## monoclinic P3Sb (Pm, no. 6)
PET-OMat-S (machine-learned potential) results
remark: doubtful: it relaxed to a cell whose proportions differ from the given one's by over 8%
G_VRH: 20.24 GPa
Hill-averaged Young's modulus: 50.86 GPa
Poisson's ratio from the Hill-averaged bulk and shear moduli: 0.257
speed of sound (longitudinal, polycrystalline): 3.899 km s⁻¹
vt (polycrystal): 2.231 km s⁻¹
Debye temperature (elastic): 263.7 K

## ε-Ti2N (P4_2/mnm, no. 136), +3% uniaxial strain along [100]
MACE-MPA-0 (machine-learned potential) results
remark: without LO-TO splitting
highest phonon wavenumber at q = 0 (without LO–TO splitting): 553 cm⁻¹

## orthorhombic OsFe5Pt2 (Cmmm, no. 65)
GGA-PBE results
near-Fermi-level density of states (DOS, window half-width ≈ 0.2 eV): 1.214 states/eV per atom
spin polarisation near the Fermi level: -1.94 %
maximum local spin moment: 2.675 μ_B

## monoclinic Ag2Cu3NiSn2 (Pm, no. 6), -2.4% biaxial strain in the (001) plane
GGA-PBE results
longest Cu bond length in the first coordination shell: 3.205 Å
perpendicular strain ε⊥ along the (001) normal: 4.010 %

## In3P2As (Imm2)
r²SCAN results
remark: doubtful: it includes the strain energy of another functional's geometry
enthalpy of formation: -0.37 eV per atom

## CrFe2Al (Fm-3m)
WC results
net magnetization: 0.22 Bohr magnetons per atom
experiment: saturation moment per atom 0.3952 μB (2 K, SQUID)

## stannite-type CuZn2GaS4, +2% uniaxial strain along [001]
GGA-PBEsol results
remark: without LO-TO splitting
highest phonon wavenumber at q = 0 (without LO–TO splitting): 351 cm⁻¹

## orthorhombic CoFe (Pmm2, no. 25), -2% biaxial strain in the (001) plane
MEAM (force field) results
energy difference ΔE with respect to the unstrained lattice: 12.18 meV per atom
mean in-plane stress (negative in compression): -8.878 GPa